r2SCAN gives alpha-SnS (space group Pnma) (-0.8% biaxial strain in the (001) plane) a reciprocal of the direction-averaged inverse hole effective mass of 0.612 m_0, an energy relative to the unstrained structure of 0.396 meV atom⁻¹ and an average in-plane normal stress (+ tensile, − compressive) of -0.300 GPa. Experimentally, unstrained SnS (orthorhombic, Pnma) has a hole mass of 0.95 m_e (density-of-states).
PET-MAD-S 1.6 (machine-learned potential) predicts that Ag9Cu (space group Pmmm) has a volume per atom of 17 Å^3/atom.
HISS gives phi-AgIn2 (space group I4/mcm) (-0.75% uniaxial strain along [001]) a density of states within about 0.2 eV of the Fermi energy of 0.297 states/eV per atom.
r2SCAN gives CdLi2S2Se2Si (space group Cc) (under biaxial strain of +0.75% in the (001) plane) a reciprocal of the direction-averaged inverse hole effective mass of 0.887 m_0, an energy relative to the unstrained structure of 0.544 meV atom⁻¹ and an average in-plane normal stress (+ tensile, − compressive) of 0.621 GPa.
BEEF-vdW predicts that skippenite (Bi2Se2Te) (space group R-3m) has a computed energy band gap of 0.9 eV. In the lab, Bi2Se2Te (alloy, R-3m) shows a band gap of 0.25 eV (ARPES at 10-80 K).
PBEsol predicts that AlAuSc (space group P-62c) (ε_biax = +1.6% in the (10-10) plane, all other strains zero) has a density of states within about 0.4 eV of the Fermi energy of 0.485 states/eV per atom and an average in-plane normal stress (+ tensile, − compressive) of 3.820 GPa.
optPBE-vdW gives AlNiRu2 (space group Fm-3m) a density of states within about 0.2 eV of the Fermi energy of 1.193 states/eV per atom, an avg. Fermi velocity vF of 2.619 10⁵ m/s, a Voigt–Reuss–Hill shear modulus of 93.16 GPa, a Young's modulus E in the Hill approximation of 244.5 GPa, a stiffness matrix element C11 of 273.0 GPa and a stiffness matrix element C12 of 189.4 GPa.
MACE-MPA-0 (machine-learned potential) predicts that Cd2O4Si (space group I4/mmm) has a bulk elastic modulus of 166 GPa. As measured, Cd2O4Si (Fddd) has a bulk modulus of 119.2 GPa (single crystal, 298 K, single-crystal X-ray diffraction in a diamond-anvil cell to 9.51 GPa).
PET-OMat-S (machine-learned potential) gives Ba2Bi2Pb (space group Cmc21) a bulk elastic modulus of 19 GPa.
TASK gives CsHgN3O6 (space group R3) (under biaxial strain of -4.5% in the (0001) plane) (remark: doubtful) a reciprocal of the direction-averaged inverse hole effective mass of 1.293 m_0.
rVV10 gives PbS2Sn (space group Amm2) (under biaxial strain of +1% in the (001) plane) a CBM effective mass of 0.16 m_0.
PBEsol predicts that Fe4MnNi3 (space group Pmm2) (remark: doubtful) has a unit cell dimension a of 2.446 angstrom, a b of 8.024 angstrom, a c-axis length of 4.327 angstrom, a mass per unit volume of 8.887 g/cm3 and an average nearest-neighbor distance of 2.407 angstrom.